Simulation summary

- trigonal CaZn2N2 in P-3m1, #164: DD-RSH-CAM with spin-orbit coupling calculated band-gap energy 2.1 eV; vs experiment: band gap 1.9 eV (crystalline CaZn2N2, powder, 300 K, optical absorption)
- Sr2Be(CN)2 in I4/mmm: r2SCAN meta-GGA cell volume per atom 16 Å3/atom
- cubic LiSr(O2)3 in Pm-3, #200: GGA-PBE ΔH_f -0.9 eV per atom
- tetragonal IrCuH8 in I-4, #82: r2SCAN+D4 volumetric mass density 5.95 g/cm³
- tetragonal Ag2MnI4 in I-42m, #121: r2SCAN+U net magnetization 0.0 μB/atom
- hexagonal RbV3Sb5 in P6/mmm, #191: r2SCAN+rVV10 calculated band-gap energy 0.0 eV; vs experiment: band gap 0 eV (a metal, no gap)
- Ni2BeSi2 in I4/mmm: r2SCAN meta-GGA net magnetization 0.0 μB/atom
- orthorhombic LiGaO2 in Pna21, #33: r2SCAN meta-GGA energy change ΔE on splitting off solid Li2O 1.17 eV per formula unit
- monoclinic Li3RhH6 in P21/c, #14: r2SCAN meta-GGA volumetric mass density 2.74 g/cm³, energy above the convex hull of competing phases 26 meV/atom, cohesive energy E_c 2.87 eV per atom
- tetragonal PtIn4Te2 in I4/mcm, #140: r2SCAN meta-GGA net magnetization 0.0 μB/atom
- PaUTe8 in P4/mcc: r2SCAN meta-GGA volumetric mass density 6.73 g/cm³, energy above the convex hull of competing phases 59 meV/atom, cohesive energy E_c 3.64 eV per atom, N(E_F) 0.56 per eV per atom
- tetragonal FeGa2 in I4/mmm, #139, spin-unpolarized: r2SCAN meta-GGA volumetric mass density 7.27 g/cm³, cohesive energy E_c 3.27 eV per atom, N(E_F) 0.935 per eV per atom
- cubic LiMgIrSn in F-43m, #216: r2SCAN meta-GGA ΔH_f -0.5 eV per atom
- Heusler ScPd2In: GGA-PBE modulus of rigidity 40 GPa, elastic modulus 107 GPa
- NaMgAs in P4/nmm: r2SCAN meta-GGA calculated smallest direct gap 1.70 eV
- pyrochlore Lu2V2O7: HSE06 hybrid DFT ΔH_f -3.1 eV per atom
- orthorhombic NiB in Pnma, #62: GGA-PBE net magnetization 0.0 μB/atom
- rutile VO2: r2SCAN+U ΔH_f -2.5 eV per atom; vs experiment: formation enthalpy -713 kJ/mol (tetragonal)
- trigonal Ni3Zn2Al in P-3m1, #164: GGA-PBE ΔH_f -0.4 eV per atom
- tetragonal K2LiLaP2 in P-4m2, #115: r2SCAN meta-GGA volumetric mass density 2.70 g/cm³, energy above the convex hull of competing phases 35 meV/atom, cohesive energy E_c 3.24 eV per atom
- DyBS3 in P63/m: HSE06 hybrid DFT (remark: 4f levels left out) calculated smallest direct gap 2.88 eV
- hexagonal Na3Bi2(PO4)3 in P63/m, #176: HSEsol calculated band-gap energy 5.0 eV
- GdFe2Ge2 in I4/mmm: r2SCAN+rVV10 maximum on-site magnetic moment 7.07 Bohr magnetons, magnetic polarization J 1.72 T, absolute value of the spin polarization at E_F 3 %, E(lowest non-FM order) − E(FM) 4 meV per magnetic atom
- triclinic OsC2O2I3 in P1, #1: r2SCAN+D3 volumetric mass density 4.61 g/cm³